2H-TaS2, 2D form, 4-layer-thick film; MS2; electronic density of states near the Fermi level (within about 0.2 eV): 0.735 states/eV per atom
InGaAsBi (R3m); r²SCAN; E_form: -0.12 eV/atom
PbTe (#194), (010) facet, film thickness 11.6 Å; GGA-PBEsol; ionization energy: 4.58 eV; vs experiment: PbTe (Fm-3m): ionisation energy 5 eV (photoemission threshold)
In2Ga4As5Sb (#8); GGA-PBEsol; K0: 60 GPa
W2S3Te (Pmn21), sheet, 1 layer; optB88-vdW (remark: doubtful); ionization energy: 6.06 eV
rutile-type ZrO2; GGA-PBE; unit cell dimension a: 4.903 angstrom; cell parameter along the c axis: 3.266 angstrom
CsGaS2-mC16; GGA-PBE; unit cell dimension a: 7.716 angstrom; unit-cell parameter b: 12.41 angstrom; cell parameter along the c axis: 5.983 angstrom; vs experiment: a = 10.622, b = 10.616, c = 16.17 Å (powder, X-ray diffraction, on the paper's own axes)
AuPdZn2 (Fm-3m), (110) surface, 4.4 Å film; PET-OMat-S (machine-learned potential); γ_surf: 0.84 J/m2
Nb4AlTe8 (#216); RPBE (remark: doubtful); electronic density of states near the Fermi level (within about 0.4 eV): 0.566 states/eV per atom
orthorhombic SrSnO3 (#62), (001) facet, film thickness 5.8 Å; PBE+D3; ionization energy: 5.27 eV; vs experiment: SrSnO3 (Pnma): ionisation energy 7.923 eV (film, 11 nm, in situ UPS)
Si2CGe (P-4m2), As substituting for Ge, 1 in 8; AM05; electronic density of states near the Fermi level (within about 0.4 eV): 0.145 states/eV per atom
CuAu-ordered Ga2SbAs (P-4m2), neutral Ga vacancy, 32-atom cell, from the pure elements; GGA-PBE; formation energy E_f: 2.26 eV
Mn2Al2PbGe (#99), point defect Mo(Mn), with 25% molybdenum; PBE+rVV10L; electronic density of states near the Fermi level (within about 0.4 eV): 0.495 states/eV per atom; degree of spin polarisation around EF: -9.68 %; M_tot per cell: 7.264 μ_B; maximum local spin moment: 2.370 μ_B
CdAg5In2 (#139); r²SCAN; mass per unit volume: 9.709 g/cm3; mean nearest-neighbour distance: 2.958 angstrom; unit cell dimension a: 6.104 angstrom; cell parameter along the c axis: 8.093 angstrom; mean bond length at the Ag site for 12-fold coordination: 2.989 angstrom; mean bond length at the Cd site for 12-fold coordination: 2.989 angstrom
tetragonal GeAs, (100) facet, film thickness 9.3 Å; GGA-PBE; γ_surf: 0.54 J/m2
TiVSi4 (#13); MACE-MPA-0 (machine-learned potential) (remark: without LO-TO splitting); maximum zone-center phonon frequency (no LO-TO splitting): 412 1/cm
Ti3Pb (#194), (0001) facet, film thickness 7.1 Å; GGA-PBEsol; γ_surf: 1.66 J/m2
AlGa3PBi2Sb (#8); PBEsol+D3; calculated band gap: 0.00 eV
W3Ge2Si4 (#12); r2SCAN+SOC; electronic density of states near the Fermi level (within about 0.4 eV): 0.151 states/eV per atom
Ta7Nb (Im-3m), Sc substituting for Ta (next to 8 Ta), 1 in 28; GGA-PBE; electronic density of states near the Fermi level (within about 0.4 eV): 1.339 states/eV per atom
InGaNAs (#156), (11-20) facet, film thickness 7.4 Å; GGA-PBE; electron affinity χ: 4.39 eV
Sb4STe5 (#1), point defect S(Te)^0 (site 4 of 5), pure-element reservoirs, 30-atom supercell; PET-MAD-S 1.6+D3(BJ) (machine-learned potential); formation energy E_f: -0.11 eV
Ba2ZrTiO6 (#225); LDA; calculated widest gap in the density of states around EF: 2.236 eV; calculated E_gap (HOMO-LUMO): 2.236 eV; vs experiment: Ba2ZrTiO6 (alloy, Pm-3m): band gap 3.3 eV (diffuse reflectance)
B4P3N (#215); GGA-PBE; average volume per atom: 10.2 Å3/atom
Cd3HgS2Se2 (#8), (010) facet, film thickness 8.6 Å; GGA-PBE; electron affinity χ: 4.44 eV
β-quartz GeO2; HSE06@PBE; calculated band gap: 5.13 eV; vs experiment: GeO2 (rutile, P42/mnm): band gap 4.68 eV (10 K, optical absorption)
zinc-blende BSb, point defect V(Sb)^0, B-rich limit, 32-atom supercell; GGA-PBE; formation energy E_f: 5.94 eV
AgCu2Sn (#59), (100) facet, film thickness 8.8 Å; PW91; electron work function: 4.49 eV
KLaMoO4 (P4/nmm), Bi substituting for Mo, 1 in 4; GGA-PBEsol; electronic density of states near the Fermi level (within about 0.4 eV): 0.281 states/eV per atom; degree of spin polarisation around EF: 43.20 %; M_tot per cell: 3.707 μ_B; maximum local spin moment: 0.507 μ_B
SiSn (#166), (11-20) facet, 6.4-Å-thick slab passivated with hydrogen; PW91; ionization energy: 4.75 eV
rock-salt InN, (001) facet, film thickness 18.6 Å; PET-MAD-S 1.6 (machine-learned potential); γ_surf: 0.95 J/m2
Cu2Sb (P4/nmm), (001) surface, 12.3 Å film; GGA-PBE; γ_surf: 0.46 J/m2